Q: What does r2SCAN give for ScZr₃O in Pm3̄m, #221?
A: The E_f is -1.18 eV per atom.

Task: estimate the BEEF-vdW result for K2TeCl4 in I4/mmm.
Answer: E_f -1.47 eV per atom

Task: estimate the HSE06 result for ordered KRbS₀.₅Se₀.₅ in P4mm, #99.
Answer: E_f -1.03 eV per atom

Task: estimate the r2SCAN result for Ag₂CdSiSe₂Te₂ in C2, #5.
Answer: lowest optical-branch frequency at the BZ center (negative for an imaginary mode) 28.84 cm⁻¹

Q: What does N12 give for AuAg2Sn in P4/mmm (remark: without LO-TO splitting)?
A: The highest Γ-point phonon frequency is 149 cm⁻¹.

Task: estimate the PET-OMat-S (machine-learned potential) result for Y₃Ni₂Au in P4/mmm, #123.
Answer: bulk modulus 85 GPa

Task: estimate the PET-OMAD-S (machine-learned potential) result for In4AlP4As in Imm2.
Answer: lowest optical-branch frequency at the BZ center (negative for an imaginary mode) 46.98 cm⁻¹, κl,avg (300 K) 18.18 W/(m·K) and lattice thermal conductivity (κxx + κyy + κzz)/3 at 300 K with one isotope per element 18.22 W/(m·K)

Task: estimate the r2SCAN result for ZrPdAl in P6₃/mmc, #194.
Answer: E_f -0.71 eV per atom

Q: What does WC give for GaBr₂I in P6₃/mmc, #194 (ε_biax = -0.5% in the (112̄0) plane)?
A: The elastic strain energy is 0.061 meV per atom and the avg. in-plane stress (+ = tension) is -0.051 GPa.

Q: What does r2SCAN give for AlP (aluminum monophosphide) in P4₂/mnm, #136 (ε_biax = +0.5% in the (100) plane)?
A: The average volume per atom is 21.5 Å³/atom.

As measured, InVO4 (Cmcm) has a bulk modulus of 69 GPa (powder, synchrotron X-ray diffraction in a diamond-anvil cell).
Task: estimate the PBEsol result for InVO4 in Cmcm.
Answer: bulk modulus 82 GPa

Experimentally, ZrS2 (P-3m1) has a bulk modulus of 32.7 GPa (powder, synchrotron XRD without pressure medium).
Task: estimate the LDA result for ZrS₂ (zirconium disulphide) in Fd3̄m, #227.
Answer: bulk modulus 44 GPa

Task: estimate the r2SCAN+rVV10 result for TaNi6In in P-6m2.
Answer: E_f -0.18 eV per atom

Q: What does HSE06+BSE give for BaHfV₂O₈ in P3̄m1, #164 (ε_biax = +2% in the (101̄0) plane)?
A: The lowest direct exciton binding energy is 1.349 eV, the photon energy of the first optically allowed exciton resonance is 3.653 eV and the index of refraction n at a wavelength of 589 nm accounting for electron-hole attraction is 2.040.

Q: What does r2SCAN give for LaScIn₂N₄ in C2/m, #12?
A: The hole effective mass mh* harmonically averaged over directions is 0.621 mₑ.

Task: estimate the r2SCAN result for GaAl₅P₆ in P4̄m2, #115 (at 2 GPa).
Answer: ΔV/V0 -2.088 %

Task: estimate the mBEEF result for Hf₄NiAl in I422, #97.
Answer: E_f -0.27 eV per atom

Task: estimate the r2SCAN-L result for HfGe in P6₃/mmc, #194 (starting from the wurtzite structure).
Answer: average volume per atom 24.4 Å³/atom

Task: estimate the r2SCAN result for ZnSiN₂ (zinc silicon nitride) in R3̄m, #166.
Answer: cell length a 2.821 Å, c 14.91 Å, mass per unit volume 5.889 g/cm^3 and mean nearest-neighbour distance 1.986 Å

Q: What does HISS+SOC give for ordered Ba₀.₅Sr₀.₅TeO₄ in R3̄, #148?
A: The elastic stiffness coefficient c13 is 31.35 GPa, the elastic stiffness coefficient c33 is 37.28 GPa, the elastic stiffness coefficient c44 is 28.71 GPa, the Voigt-Reuss-Hill Poisson ratio ν_VRH is 0.357, the longitudinal sound velocity vl (polycrystalline) is 3.315 km/s and the polycrystalline transverse sound velocity is 1.564 km/s.

Task: estimate the PBEsol result for ordered Hf₀.₅Ti₀.₅WO₄ in Imm2, #44 (with the lattice vectors of HfZr₂TiO₈).
Answer: total magnetic moment per atom 0.02 μB per atom

Task: estimate the vdW-DF2 result for MgLa₃Y₂ in P4/mmm, #123 (remark: without LO-TO splitting).
Answer: highest Γ-point phonon frequency 182 cm⁻¹

Task: estimate the r2SCAN result for SrCaNCl in P-6m2 (remark: doubtful).
Answer: hole effective mass mh* harmonically averaged over directions 3.079 mₑ

Q: What does r2SCAN give for YAu₄Sn in P6/mmm, #191?
A: The density of states within about 0.2 eV of the Fermi energy is 0.406 states/eV per atom.

Task: estimate the LDA result for ordered La₃P₂Te₀.₅Se₀.₅ in C2/m, #12.
Answer: average volume per atom 27.4 Å³/atom

Q: What does PBEsol give for AuGe₂ in C2/c, #15?
A: The dimensionless electron–phonon coupling λel-ph is 0.842 and the electron mean free path (EMFP) at 300 K is 5.832 nm.

Q: What does HSE06 give for CaCu₂Ga₃ in P6/mmm, #191 (remark: doubtful: it includes the strain energy of another functional's geometry)?
A: The E_f is -0.33 eV per atom.

In experiments on unstrained AlN (P63mc), the volume is 10.43 Å³/atom (diffraction).
Q: What does MEAM (force field) give for zinc-blende aluminium nitride (under uniaxial strain of -0.75% in the [111] direction)?
A: The average volume per atom is 10.4 Å³/atom.

Task: estimate the r2SCAN result for Ta2MnFeRu4 in I4/mmm.
Answer: average volume per atom 14.6 Å³/atom

Q: What does MACE-MPA-0 (machine-learned potential) give for Mg6Ti2NbPb3 in C2/m?
A: The E_f is 0.06 eV per atom.

Q: What does r2SCAN+SOC give for ordered Hf₀.₅Zr₁.₅Hg in P4mm, #99?
A: The average volume per atom is 22.0 Å³/atom.

Task: estimate the r2SCAN result for LiScC in F4̄3m, #216.
Answer: κl,avg (300 K) 43.21 W/(m·K) and lattice thermal conductivity (κxx + κyy + κzz)/3 at 300 K with one isotope per element 44.17 W/(m·K)